First-principles data

* InAlPAs in P3m1, under biaxial strain of -0.75% in the (0001) plane: AM05 volume 23.9 Å^3/atom
* delta-TiCu: vdW-DF-cx volume 13.8 Å^3/atom [observed: volume 14.08 Å³/atom (diffraction)]
* ScInYN3 in P3m1: GGA-PBEsol volume 12.6 Å^3/atom
* ordered In0.5Ga0.5P in P4/mmm: GGA-PBE volume 19.6 Å^3/atom
* wurtzite ZnS in P63mc: SCAN volume 19.4 Å^3/atom [observed: volume 19.81 Å³/atom (diffraction)]
* rock-salt SrSe in Fm-3m, +0.75% uniaxial strain along [001]: MS2 volume 30.9 Å^3/atom [observed: unstrained SrSe (Fm-3m): volume 30.23 Å³/atom (diffraction)]
* Ru3Rh in P-6m2: PET-OMat-S (machine-learned potential) volume 13.8 Å^3/atom
* Rh in Fm-3m: SCAN volume 13.5 Å^3/atom [observed: volume 13.75 Å³/atom (diffraction)]
* Sc2InN3 in I4/mmm, under biaxial strain of +0.75% in the (001) plane: r2SCAN+rVV10 volume 11.9 Å^3/atom
* rutile SnO2 in P42/mnm, -0.8% biaxial strain in the (001) plane: r2SCAN meta-GGA volume 12.0 Å^3/atom [observed: unstrained SnO2 (P42/mnm): volume 11.97 Å³/atom (diffraction)]
* orthorhombic SiS2, uniaxially strained by +2.4% along [100]: PBE+D3(BJ) volume 23.7 Å^3/atom [observed: unstrained SiS2 (Ibam): volume 24.96 Å³/atom (diffraction)]
* rock-salt TiN in Fm-3m: RPBE volume 9.8 Å^3/atom [observed: volume 9.51 Å³/atom (diffraction)]
* hexagonal La2O3 in P-3m1, -3.6% uniaxial strain along [0001]: LAK volume 16.7 Å^3/atom [observed: unstrained La2O3 (Ia-3): volume 18.62 Å³/atom (diffraction)]
* NaN3 in R-3m, initial space group R3m: PET-OMat-S (machine-learned potential) volume 15.2 Å^3/atom
* TaW2 in Fmmm: PET-OMAD-S (machine-learned potential) volume 16.3 Å^3/atom
* In2AlSb2As in I-4m2: DFT-LDA volume 29.5 Å^3/atom